Formula & Space group & System & Functional & Remark & Result & measured \\
\hline
LiAgAl₂Sn₂Se₈ & Imm2, No. 44 & +1% uniaxial strain along [001] & r2SCAN+rVV10 & - & strain energy per atom 0.274 meV atom⁻¹; uniaxial tensile stress (negative in compression) 0.387 GPa & - \\
Pb₂HgO₂Cl₂ & C2/m, No. 12 & - & HSE & - & calculated minimum direct energy gap 3.742 eV & - \\
VPt₅Ag₂ & I4/mmm, No. 139 & - & HSE & doubtful: it includes the strain energy of another functional's geometry & formation energy from the elements -0.3 eV atom⁻¹ & - \\
Sc₅Ag₄Sn & P4/mmm, No. 123 & on the lattice of Sc5Ag4Al & r2SCAN+SOC & doubtful: the average over energy may be far from the value at the Fermi level itself, and can even change the other way & electronic DOS in a window of about ±0.2 eV centered on the Fermi energy 0.771 states/eV per atom & - \\
CaH2 & Fm-3m & - & SevenNet-l3i5 (machine-learned potential) & - & average volume per atom 13 Å³ per atom & CaH2 (Pnma): volume 11.98 Å³/atom (diffraction) \\
Ta2VSiC4 & P3m1 & - & WC & - & calculated band-gap energy 0.0 eV & - \\
CuAlSe₂ (copper aluminum selenide) & Pmn2₁, No. 31 & - & PET-OMAD-S (machine-learned potential) & - & average volume per atom 21 Å³ per atom & CuAlSe2 (I-42d): volume 21.54 Å³/atom (diffraction) \\
beta-indium(II) selenide & - & +2% uniaxial strain along [0001] & GW (G0W0 from HSE06) & - & calculated band-gap energy 1.7 eV & unstrained InSe (P63/mmc): band gap 1.34 eV (single crystal, 17 K, optical absorption edge) \\
Sn₅Pb₃Si₂ & Imm2, No. 44 & -4.5% biaxial strain in the (010) plane, other dimensions held & GGA-PBEsol & - & electronic DOS in a window of about ±0.2 eV centered on the Fermi energy 0.152 states/eV per atom; strain energy per atom 43.98 meV atom⁻¹; ⟨σ∥⟩ (tension positive) -5.140 GPa & - \\
BaPb & P1̄, No. 2 & - & GGA-PBEsol & doubtful: it relaxed to a cell whose proportions differ from the given one's by over 8% & compression modulus 28 GPa & - \\
KLiWO₄ (potassium lithium tungstate) & I4̄, No. 82 & - & GGA-PBEsol & - & lowest ω_opt(Γ) (< 0 if imaginary) 75.14 cm^-1; direction-averaged optical dielectric constant 2.390; directionally averaged long-wavelength refractive index 1.546; refractive index difference ne − no 0.013 & - \\
TlVF₈ & Amm2, No. 38 & - & GGA-PBEsol & - & onset energy of strong light absorption (abs. coeff. 10/μm) 3.051 eV; reflectivity at 589 nm 13.38 %; refractive index n (λ = 589 nm) 2.153; imaginary part of the refractive index at 589 nm 0.005; refractive index n (λ = 193 nm) 1.397; imaginary part of the refractive index at 193 nm 0.703 & - \\
ordered In₀.₅Ga₀.₅Bi & I4̄2d, No. 122 & +3.6% biaxial strain in the (001) plane & r²SCAN & - & unit-cell edge length a 6.800 Å; c lattice constant 12.53 Å; density 6.907 g/cm^3; ⟨dNN⟩ 2.829 Å; shortest center-to-vertex distance in the Ga coordination polyhedron 2.786 Å; maximum first-shell bond length around gallium 2.786 Å & - \\
Li₁₂As₂BiP & Imm2, No. 44 & -3.6% uniaxial strain along [010] & LDA & - & calculated band-gap energy 0.3 eV & - \\
Ni12AlBi3 & P4/mmm & - & SevenNet-0 (machine-learned potential) & - & compression modulus 143 GPa & - \\
CaRhN & P4₂/mmc, No. 131 & - & SevenNet-l3i5 (machine-learned potential) & - & compression modulus 93 GPa & - \\
SrPdCu4 & P-6m2 & -1.5% biaxial strain in the (0001) plane & HSE & - & calculated band-gap energy 0.0 eV & - \\
CaNiO₂ & P4/mmm, No. 123 & at 8 GPa & GGA-PBEsol & doubtful & magnetization M 0.1 μ_B/atom & - \\
Hf2RuAl3 & P63/mmc & - & r2SCAN+SOC & - & average volume per atom 17 Å³ per atom & - \\
LaY₂Co₄Ga₂ & C2/m, No. 12 & +0.75% uniaxial strain along [001] & r²SCAN & - & electronic DOS in a window of about ±0.2 eV centered on the Fermi energy 0.659 states/eV per atom; spin polarization near the Fermi level -20.90 %; largest single-site spin moment (m_max) 1.523 μB & - \\
LaLuO₃ (lanthanum lutetium oxide) & P3m1, No. 156 & +1.5% uniaxial strain along [11-20] & r²SCAN & - & average volume per atom 15 Å³ per atom & - \\
InGa4P2As3 & Imm2 & -3% uniaxial strain along [010] & GLLB-SC & - & calculated band-gap energy 1.2 eV & - \\
Ti5Pb3 & P63/mcm & +1.2% uniaxial strain along [0001] & PET-OMat-S (machine-learned potential) & - & strain energy per atom 1.343 meV atom⁻¹; uniaxial tensile stress (negative in compression) 1.810 GPa & - \\
BaPbIn₄O₈ & Pm, No. 6 & - & r²SCAN & - & formation energy from the elements -1.8 eV atom⁻¹ & - \\